Computed values

| Formula | Symmetry | Case | Theory | Remark | Result | measured |
|---|---|---|---|---|---|---|
| hafnium silicon selenide (HfSiSe) | P4/nmm, #129 | - | PBEsol | - | bulk modulus K 130 GPa | - |
| S4 Sn1 Zr1 | - | sheet, in the unit cell of ZrSnSe4 | PBE | - | mean nearest-neighbor separation 2.596 angstrom; separation of the outermost nuclei along the surface normal 2.811 angstrom; mean bond length between the S site and its 3 nearest neighbours 2.625 angstrom | - |
| cubic perovskite GeTiO3 | - | - | WC | doubtful | harmonic average of the effective mass of holes over crystal directions 1.439 m_0 | - |
| Mo2 Se3 Te5 W2 | Pm, #6 | - | rev-vdW-DF2 | - | E_form -0.3 eV per atom | - |
| Ca4 O1 P1 Sb1 | I4mm, #107 | - | PBEsol | - | CBM effective mass 0.24 m_0 | - |
| C1 N3 Ti4 | C2/m, #12 | uniaxial strain ∥ [100]: -0.8% | PBEsol | - | a 9.840 angstrom; b 2.994 angstrom; unit cell dimension c 5.182 angstrom; crystal density 5.423 g cm⁻³; mean nearest-neighbor separation 2.102 angstrom; minimum first-shell coordination distance d_min of Ti 2.099 angstrom | - |
| I6 Pb1 Sn1 Tl2 | P4/mmm, #123 | - | PBEsol | - | V/N 46 Å³/atom | - |
| ordered Hf0.25Ti0.75O2 | C222, #21 | biaxially strained by +4.5% in the (010) plane | mBJ | - | theoretical lowest direct band-gap energy E_dir 2.956 eV | - |
| In6 O12 W1 | R-3, #148 | - | PBEsol | - | a 9.524 angstrom; unit cell dimension c 8.953 angstrom; crystal density 7.542 g cm⁻³; mean nearest-neighbor separation 2.022 angstrom | a = 9.494, c = 8.952 Å |
| sodalite-type magnesium monoxide | - | biaxially strained by -3% in the (001) plane | PBE | - | crystal density 2.354 g cm⁻³; mean nearest-neighbor separation 1.954 angstrom; minimum first-shell coordination distance d_min of O 1.947 angstrom; longest O–neighbour distance in the first coordination sphere 1.971 angstrom; εzz (z normal to the (001) plane) 1.743 % | unstrained MgO (periclase, Fm-3m): density = 3.58 g/cm³ (298 K) |
| Ga1 In4 P3 Sb2 | R3m, #160 | -4.5% biaxial (11-20) strain at constant perpendicular cell length | WC | - | ΔE vs. the undeformed cell 50.79 meV/atom; average in-plane stress (σxx + σyy)/2 (tensile > 0) -6.964 GPa | - |
| Co2 Ga3 Li1 O8 | Pmna, #53 | - | PBE+U | - | theoretical band gap on the k-point mesh, which may exceed the true gap (0 if below 0.1 eV) 1.46 eV | - |
| Ba1 O6 Sr1 Zr2 | Amm2, #38 | - | PBE | - | a 8.385 angstrom; b 5.931 angstrom; unit cell dimension c 5.940 angstrom; crystal density 5.660 g cm⁻³; mean nearest-neighbor separation 2.236 angstrom | - |
| indium(II) telluride (InTe) | C2/m, #12 | - | B3LYP | doubtful: the step to a band edge, which was taken from another method's bands, may not hold here | theoretical energy gap 0.9 eV | InTe (I4/mcm): band gap = 0.22 eV (polycrystal, optical absorption) |
| ZrAgZnC2 | I-4m2 | - | revPBE | - | E_form 0.4 eV per atom | - |
| molybdenum(VI) sulfide (MoS3) | - | sheet | HSE06 | doubtful: the step to a band edge, which was taken from another method's bands, may not hold here | VBM depth below vacuum 7.2 eV | - |